DFT results

| Formula | Symmetry | System | experiment | Method | Remark | Calculated band-gap energy [eV] |
|---|---|---|---|---|---|---|
| rock-salt BaS | - | - | band gap 3.81 eV (NaCl type, single crystal, 2 K, indirect, X conduction band to Γ valence band) | GW (G0W0@PBE) | - | 3.42 |
| Al2In2BP5 (010) surface | Cm | 7.7-Å-thick slab | - | DFT-r2SCAN | - | 1.49 |
| L12 Fe3Ni (111) surface | Pm-3m | 4.1-Å-thick slab | - | DFT-PBE | - | 0.00 |
| ZnAl2O4 spinel | - | - | - | MS2 | - | 4.22 |
| Ge2SiC (11-20) surface | P3m1 | 7.1-Å-thick slab | - | DFT-PBEsol | doubtful: the gap is so narrow that the bands may be crossed or inverted | 0.10 |
| LaLuO3 | - | thin (11-20)-oriented layer, with a thickness of about 8 Å, orientation given in the ordered crystal's own axes | - | HSE06@PBE | - | 4.34 |
| SnSi2 | Imm2 | - | - | BLYP | - | 0.34 |
| EuGe2-type CaSi2 (11-20) surface | P-3m1 | 7.8-Å-thick slab | bulk CaSi2 (6-layer polytype, R-3m): band gap 0 eV (metallic, no gap) | DFT (LDA) | - | 0.00 |
| Ca3NAs | Pnma | - | - | HSE06+D3(BJ) | - | 1.69 |
| Cu3In2AlO6 (010) surface | C2/m | 14.4-Å-thick slab | - | DFT-PBE | - | 0.29 |
| W4Re | R-3m | - | - | DFT-PBE | - | 0.00 |
| ordered Hf0.5Zr0.5N (11-20) surface | P-6m2 | 4.8-Å-thick slab | - | WC | - | 0.00 |